First-principles data

Mg1 P1 Sn1 (space group P4/nmm) by RPBE (remark: doubtful: it includes the strain energy of another functional's geometry) → formation enthalpy -0.2 eV atom⁻¹
ordered Rb0.5Li0.5I (space group P4/mmm) by PET-OMAD-S (machine-learned potential) → volume 40 Å3/atom
Zr2Ni (space group I4/mcm), +2.4% uniaxial strain along [100] by r²SCAN → electron-phonon interaction constant lambda 0.740, electron MFP at 300 K 2.085 nm
cubic boron phosphide, +1.6% strain applied along the [001] axis by DFT-LDA → calculated bandgap energy 1.0 eV [experimental value: unstrained BP (zincblende, F-43m): band gap = 2.1 eV (300 K)]
C1 N2 Ti2 V1 (space group I4mm) by PET-OMat-S (machine-learned potential) (remark: without LO-TO splitting) → highest Γ-point phonon frequency 644 cm-1
Si2As2O (space group Cmc21) by mBJ → average electron effective mass 0.42 m_0
C2 Hf1 Mo1 (space group P-4m2) by GGA-PBE → average DOS within approximately ±0.2 eV of the Fermi level 0.501 states/eV per atom, mean Fermi speed 3.924 10⁵ m/s
Al1 Ga2 N3 (space group P3m1), +1% biaxial strain parallel to (0001) by GGA-PBEsol → elastic strain energy 2.993 meV atom⁻¹, mean in-plane stress σ∥ (positive = tensile) 4.417 GPa
C3 Hf1 Zr2 (space group P-3m1), with the lattice vectors of HfTa2C3 by AM05 → average DOS within approximately ±0.2 eV of the Fermi level 0.137 states/eV per atom
hexagonal close-packed rhenium, +3% biaxial strain parallel to (10-10) by PET-MAD-S 1.6 (machine-learned potential) → volume 15 Å3/atom [experimental value: unstrained Re (P63/mmc): volume = 14.71 Å³/atom (diffraction)]
CrB-type nickel monoboride, at 3 GPa by DFT-LDA → volume 8 Å3/atom [experimental value: NiB (Cmcm) at ambient pressure: volume = 8.02 Å³/atom (diffraction)]
Li2O (space group Fm-3m), at 2 GPa by HSE → calculated bandgap energy 6.7 eV [experimental value: Li2O (Fm-3m) at ambient pressure: band gap = 8.0 eV]